Relaxed structures from a DFT study of interstitial Fe in ZnO (P63mc)

They can include metastable forms, forms that only their symmetry keeps from distorting, and reference structures, such as a clean host or a free molecule. Many lattices were held, and may come from another functional.

A supercell with the defect (1 Fe, 36 O and 36 Zn atoms, charge +3, net moment 5 μB), relaxed in r2SCAN:
73
Lattice="9.7223 0 0 4.8612 8.4198 0 0 0 10.4402" pbc="T T T"
Zn 6.484 1.9 0.036
Zn 11.345 4.746 0.007
Zn 9.732 7.476 0.02
Zn 12.959 7.476 0.02
Fe 1.619 0.83 1.601
O 4.933 4.736 1.928
O 8.024 4.736 1.928
O 6.479 7.43 1.864
O 3.118 1.899 2.04
O 6.478 1.873 2.009
O 9.837 1.898 2.038
O 11.339 4.698 2.004
O 9.694 7.52 1.992
O 12.985 7.519 1.992
Zn 3.339 3.918 2.502
Zn 9.616 3.917 2.502
Zn 4.852 0.953 2.642
Zn 8.102 0.952 2.642
Zn 6.478 3.735 2.622
Zn 4.849 6.575 2.634
Zn 8.106 6.575 2.634
Zn 11.339 6.614 2.6
Zn 1.618 2.427 3.643
O 3.148 3.622 4.519
O 9.822 3.621 4.519
O 4.86 0.93 4.602
O 8.108 0.93 4.602
O 6.485 3.72 4.581
O 4.867 6.522 4.587
O 8.102 6.521 4.587
O 11.345 6.551 4.564
O 1.623 0.985 4.895
Zn 6.485 1.856 5.226
Zn 4.854 4.64 5.179
Zn 8.119 4.638 5.179
Zn 6.486 7.458 5.23
Zn 9.73 7.47 5.209
Zn 12.963 7.47 5.208
Zn 11.346 4.752 5.266
Zn 3.386 1.792 5.487
Zn 9.585 1.791 5.486
O 4.844 4.639 7.141
O 8.114 4.639 7.141
O 6.479 1.852 7.196
O 11.34 4.683 7.205
O 6.479 7.459 7.244
O 9.733 7.48 7.177
O 12.948 7.479 7.176
O 3.254 1.862 7.422
O 9.704 1.861 7.422
Zn 4.821 6.509 7.745
Zn 8.136 6.508 7.744
Zn 1.618 0.886 7.815
Zn 6.478 3.727 7.779
Zn 11.339 6.559 7.84
Zn 4.927 0.879 7.88
Zn 8.029 0.878 7.879
Zn 3.233 3.794 7.85
Zn 9.722 3.793 7.85
O 4.804 6.541 9.735
O 8.164 6.541 9.735
O 6.484 3.735 9.764
O 3.233 3.81 9.841
O 9.734 3.81 9.841
O 11.345 6.58 9.813
O 4.891 0.926 9.86
O 8.075 0.926 9.859
O 1.622 0.926 10.071
Zn 6.485 7.272 10.209
Zn 3.363 1.969 10.258
Zn 9.605 1.969 10.257
Zn 4.904 4.699 10.387
Zn 8.065 4.698 10.387

A supercell with the defect (1 Fe, 96 O and 96 Zn atoms, charge +3, net moment 5 μB), relaxed in r2SCAN:
193
Lattice="12.9631 0 0 6.4815 11.2264 0 0 0 15.6603" pbc="T T T"
Fe 1.621 0.821 1.631
O 4.965 4.743 1.921
O 11.238 4.742 1.922
O 8.101 10.227 1.889
O 3.134 1.905 2.021
O 6.455 1.873 1.978
O 9.748 1.872 1.978
O 13.071 1.904 2.022
O 8.101 4.689 1.957
O 14.583 4.67 1.998
O 6.5 7.509 1.961
O 9.701 7.508 1.961
O 12.953 7.493 1.973
O 16.211 7.494 1.973
O 11.316 10.322 1.977
O 14.582 10.299 1.973
O 17.848 10.322 1.978
Zn 3.375 3.939 2.49
Zn 12.827 3.94 2.49
Zn 4.867 0.938 2.64
Zn 8.101 0.938 2.599
Zn 11.336 0.938 2.641
Zn 6.525 3.736 2.612
Zn 9.677 3.736 2.613
Zn 8.101 6.549 2.605
Zn 4.886 6.609 2.609
Zn 11.315 6.608 2.609
Zn 14.582 6.605 2.61
Zn 6.449 9.34 2.636
Zn 9.752 9.339 2.636
Zn 12.959 9.375 2.599
Zn 16.204 9.375 2.599
Zn 1.62 2.513 3.609
O 3.143 3.642 4.505
O 13.061 3.642 4.505
O 4.874 0.919 4.597
O 8.103 0.927 4.573
O 11.331 0.92 4.598
O 6.464 3.726 4.582
O 9.74 3.726 4.582
O 4.848 6.516 4.578
O 8.102 6.537 4.579
O 11.356 6.516 4.578
O 14.584 6.549 4.58
O 6.49 9.354 4.59
O 9.714 9.354 4.591
O 12.958 9.35 4.574
O 16.209 9.35 4.574
O 1.621 0.99 4.767
Zn 6.507 1.859 5.238
Zn 9.699 1.859 5.239
Zn 4.852 4.654 5.21
Zn 8.102 4.667 5.214
Zn 11.353 4.654 5.21
Zn 6.481 7.465 5.223
Zn 9.724 7.465 5.223
Zn 12.957 7.492 5.222
Zn 16.211 7.492 5.221
Zn 8.103 10.286 5.239
Zn 11.351 10.261 5.246
Zn 14.584 10.281 5.213
Zn 17.817 10.262 5.245
Zn 14.584 4.759 5.312
Zn 3.368 1.775 5.439
Zn 12.838 1.775 5.44
O 6.474 1.858 7.205
O 9.728 1.858 7.206
O 4.832 4.651 7.171
O 8.101 4.661 7.184
O 11.371 4.651 7.171
O 14.583 4.665 7.24
O 6.475 7.476 7.191
O 9.728 7.476 7.192
O 12.964 7.472 7.189
O 16.201 7.472 7.189
O 8.101 10.296 7.219
O 11.337 10.288 7.214
O 14.583 10.282 7.185
O 17.828 10.289 7.213
O 3.251 1.862 7.346
O 12.952 1.862 7.346
Zn 8.101 0.921 7.83
Zn 6.475 3.736 7.82
Zn 9.727 3.737 7.821
Zn 4.857 6.533 7.816
Zn 8.101 6.536 7.808
Zn 11.345 6.532 7.816
Zn 6.484 9.342 7.844
Zn 9.718 9.342 7.844
Zn 12.968 9.344 7.825
Zn 16.198 9.344 7.824
Zn 1.62 0.904 7.938
Zn 4.9 0.906 7.913
Zn 11.302 0.906 7.913
Zn 3.243 3.752 7.914
Zn 12.96 3.752 7.914
Zn 14.583 6.564 7.851
O 8.103 0.93 9.804
O 6.478 3.741 9.796
O 9.727 3.74 9.796
O 4.856 6.539 9.792
O 8.102 6.541 9.782
O 11.348 6.539 9.792
O 14.584 6.547 9.817
O 6.487 9.354 9.827
O 9.718 9.354 9.827
O 12.967 9.351 9.799
O 16.201 9.35 9.799
O 1.621 0.929 9.924
O 4.863 0.935 9.877
O 11.342 0.935 9.877
O 3.24 3.74 9.881
O 12.965 3.74 9.881
Zn 6.502 1.879 10.44
Zn 9.704 1.879 10.441
Zn 4.88 4.685 10.447
Zn 8.102 4.677 10.41
Zn 11.325 4.685 10.448
Zn 6.483 7.466 10.405
Zn 9.722 7.466 10.405
Zn 12.96 7.484 10.427
Zn 16.208 7.484 10.427
Zn 11.355 10.271 10.435
Zn 14.584 10.286 10.431
Zn 17.814 10.271 10.435
Zn 3.255 1.874 10.496
Zn 12.951 1.874 10.497
Zn 14.584 4.697 10.47
Zn 8.103 10.261 10.48
O 6.492 1.875 12.421
O 9.711 1.875 12.422
O 4.873 4.682 12.43
O 8.101 4.68 12.393
O 11.329 4.682 12.431
O 6.485 7.469 12.388
O 9.717 7.469 12.389
O 12.962 7.489 12.408
O 16.203 7.49 12.408
O 11.357 10.287 12.417
O 14.583 10.294 12.412
O 17.809 10.288 12.417
O 3.24 1.877 12.53
O 12.963 1.877 12.53
O 14.583 4.697 12.455
O 8.102 10.28 12.503
Zn 1.62 0.924 12.976
Zn 4.906 0.915 13.023
Zn 8.101 0.927 13.042
Zn 11.297 0.916 13.025
Zn 6.499 3.743 13.024
Zn 9.702 3.743 13.024
Zn 3.249 3.792 13.031
Zn 12.953 3.792 13.032
Zn 8.101 6.542 13.018
Zn 4.86 6.563 13.015
Zn 11.343 6.563 13.015
Zn 14.583 6.582 13.043
Zn 6.437 9.32 12.994
Zn 9.766 9.319 12.994
Zn 12.977 9.352 13.039
Zn 16.188 9.352 13.039
O 4.887 0.924 15.032
O 8.103 0.931 15.028
O 11.319 0.925 15.034
O 6.496 3.733 15.01
O 9.71 3.733 15.01
O 4.852 6.576 15
O 8.102 6.556 15.009
O 11.353 6.576 15
O 14.584 6.581 15.033
O 6.42 9.327 14.991
O 9.784 9.327 14.991
O 12.971 9.364 15.023
O 16.197 9.365 15.023
O 3.246 3.807 15.053
O 12.959 3.808 15.054
O 1.622 0.918 15.313
Zn 3.368 1.964 15.48
Zn 12.839 1.964 15.481
Zn 8.102 10.052 15.461
Zn 4.926 4.728 15.589
Zn 8.103 4.687 15.636
Zn 11.279 4.727 15.589
Zn 14.584 4.742 15.643
Zn 6.475 7.456 15.644
Zn 9.73 7.455 15.644
Zn 12.96 7.505 15.648
Zn 16.208 7.506 15.647
Zn 6.513 1.878 15.655
Zn 9.693 1.879 15.655
Zn 11.371 10.28 15.658
Zn 14.584 10.292 15.652
Zn 17.797 10.28 15.659

A supercell with the defect (1 Fe, 36 O and 36 Zn atoms, charge +3, net moment 5 μB), relaxed in HSE06 with r2SCAN's correction to the forces for the k-mesh:
73
Lattice="9.7644 0 0 4.8822 8.4562 0 0 0 10.4873" pbc="T T T"
Zn 6.511 1.906 0.036
Zn 11.394 4.759 0.002
Zn 9.774 7.508 0.015
Zn 13.014 7.508 0.015
Fe 1.625 0.834 1.617
O 4.945 4.748 1.941
O 8.068 4.748 1.941
O 6.507 7.471 1.881
O 6.505 1.879 2.018
O 11.388 4.715 2.007
O 9.739 7.55 1.998
O 13.039 7.549 1.998
O 3.113 1.897 2.08
O 9.896 1.897 2.077
Zn 3.345 3.928 2.512
Zn 9.665 3.925 2.512
Zn 6.506 3.751 2.626
Zn 4.866 6.598 2.638
Zn 8.146 6.599 2.638
Zn 11.388 6.636 2.613
Zn 4.877 0.949 2.659
Zn 8.133 0.948 2.658
Zn 1.625 2.435 3.682
O 3.157 3.641 4.538
O 9.867 3.641 4.538
O 4.886 0.933 4.628
O 8.138 0.933 4.628
O 6.512 3.74 4.597
O 4.886 6.555 4.603
O 8.138 6.555 4.603
O 11.394 6.577 4.586
O 1.63 1.001 4.949
Zn 4.881 4.67 5.202
Zn 8.143 4.67 5.202
Zn 6.513 7.491 5.246
Zn 9.774 7.501 5.235
Zn 13.016 7.501 5.235
Zn 6.513 1.87 5.25
Zn 11.395 4.773 5.292
Zn 3.412 1.812 5.499
Zn 9.613 1.812 5.499
O 6.508 1.865 7.23
O 4.867 4.664 7.173
O 8.15 4.664 7.173
O 11.391 4.704 7.239
O 9.776 7.513 7.212
O 13.006 7.513 7.212
O 6.509 7.488 7.271
O 3.276 1.875 7.445
O 9.742 1.874 7.446
Zn 1.627 0.897 7.764
Zn 6.508 3.747 7.819
Zn 4.843 6.541 7.786
Zn 8.173 6.541 7.787
Zn 4.951 0.886 7.912
Zn 8.065 0.886 7.911
Zn 3.252 3.814 7.883
Zn 9.764 3.813 7.883
Zn 11.39 6.589 7.875
O 6.511 3.752 9.814
O 4.83 6.566 9.785
O 8.193 6.566 9.785
O 4.91 0.931 9.901
O 8.112 0.932 9.901
O 3.249 3.817 9.883
O 9.774 3.818 9.882
O 11.393 6.603 9.858
O 1.629 0.929 10.154
Zn 3.37 1.969 10.286
Zn 9.654 1.969 10.285
Zn 6.512 7.306 10.264
Zn 4.92 4.715 10.436
Zn 8.103 4.715 10.436

A supercell with the defect (1 Fe, 36 O and 36 Zn atoms, charge +3, net moment 5 μB), relaxed in PBEsol with r2SCAN's correction to the forces for the k-mesh:
73
Lattice="9.708 0 0 4.854 8.4074 0 0 0 10.449" pbc="T T T"
Zn 6.476 1.9 0.035
Zn 11.33 4.74 0.006
Zn 9.719 7.468 0.02
Zn 12.94 7.469 0.02
Fe 1.618 0.826 1.589
O 4.92 4.724 1.929
O 8.015 4.725 1.929
O 6.467 7.418 1.87
O 3.122 1.893 2.032
O 6.468 1.868 2.006
O 9.815 1.891 2.033
O 11.32 4.697 1.998
O 9.68 7.509 1.99
O 12.963 7.508 1.99
Zn 3.325 3.913 2.519
Zn 9.606 3.912 2.519
Zn 4.846 0.949 2.647
Zn 8.087 0.949 2.647
Zn 6.467 3.727 2.622
Zn 4.836 6.563 2.635
Zn 8.096 6.564 2.635
Zn 11.32 6.604 2.608
Zn 1.613 2.39 3.627
O 3.145 3.617 4.526
O 9.806 3.617 4.527
O 4.854 0.928 4.604
O 8.097 0.929 4.604
O 6.475 3.715 4.58
O 4.859 6.513 4.587
O 8.091 6.513 4.587
O 11.329 6.539 4.568
O 1.622 0.98 4.906
Zn 6.476 1.856 5.233
Zn 4.846 4.633 5.183
Zn 8.106 4.633 5.183
Zn 6.476 7.444 5.236
Zn 9.716 7.459 5.217
Zn 12.944 7.459 5.217
Zn 11.331 4.739 5.274
Zn 3.381 1.794 5.489
Zn 9.572 1.793 5.49
O 4.837 4.635 7.145
O 8.101 4.635 7.145
O 6.469 1.853 7.201
O 11.323 4.678 7.212
O 6.47 7.448 7.245
O 9.717 7.471 7.182
O 12.929 7.471 7.182
O 3.25 1.861 7.422
O 9.691 1.859 7.424
Zn 1.617 0.885 7.831
Zn 6.468 3.725 7.787
Zn 4.816 6.502 7.755
Zn 8.122 6.501 7.755
Zn 11.323 6.551 7.845
Zn 4.917 0.882 7.886
Zn 8.021 0.882 7.886
Zn 3.23 3.787 7.857
Zn 9.707 3.786 7.857
O 4.797 6.533 9.744
O 8.153 6.531 9.744
O 6.475 3.732 9.77
O 3.228 3.804 9.845
O 9.722 3.803 9.845
O 11.329 6.572 9.817
O 4.884 0.926 9.864
O 8.066 0.927 9.864
O 1.622 0.925 10.06
Zn 6.476 7.261 10.23
Zn 3.361 1.969 10.29
Zn 9.592 1.968 10.287
Zn 4.895 4.691 10.398
Zn 8.057 4.689 10.399
